{"compound": "ordered Cd0.5Zn0.5Te", "space_group": "Cm, no. 8", "method": "SevenNet-0+D3(BJ) (machine-learned potential)", "modulus of rigidity (Hill average) [GPa]": 11.12, "Young's modulus (Voigt–Reuss–Hill average) [GPa]": 30.76, "Poisson's ratio from the Hill-averaged bulk and shear moduli": 0.383, "polycrystalline P-wave velocity [km s⁻¹]": 3.191, "v_t (polycrystal) [km s⁻¹]": 1.390, "elastic-constant Debye temperature T_D [K]": 148.4}
{"compound": "ordered PbS0.5Te0.5(11-20) slab", "space_group": "P3m1, no. 156", "system": "thickness t = 8.6 Å", "method": "DFT (LDA)", "electron affinity (EA) [eV]": 4.14}
{"compound": "ordered ZnSe0.2Te0.8(11-20) slab", "space_group": "R3m, no. 160", "system": "thickness t = 4.2 Å", "method": "DFT-r2SCAN", "electron affinity (EA) [eV]": 2.83}
{"compound": "PtNi5(100) slab", "space_group": "C2/m, no. 12", "system": "thickness t = 6.1 Å", "method": "DFT-PBEsol", "⟨d_NN⟩ [Å]": 2.479, "film thickness (nucleus to nucleus) [Å]": 4.148, "min. internuclear distance [Å]": 2.468}
{"compound": "2H-tantalum disulfide", "system": "isolated sheet, 1L", "method": "DFT (LDA)", "work function [eV]": 6.17, "experiment": "TaS2 (P63/mmc): work function 5.6 eV"}
{"compound": "TiNbGe4(110) slab", "space_group": "F222, no. 22", "system": "thickness t = 8.6 Å", "method": "DFT-r2SCAN", "work function [eV]": 4.10}
{"compound": "GeBi2Te4", "system": "Sb_Te (3-fold site) in a sheet, on 1 of 16 sublattice sites", "method": "DFT (LDA)", "remark": "doubtful: it includes the strain energy of another functional's geometry", "ΔE_sub [eV]": 1.12}
{"compound": "CaC2-type barium peroxide(001) slab", "system": "thickness t = 3.5 Å", "method": "PW91", "theoretical E_gap [eV]": 2.73}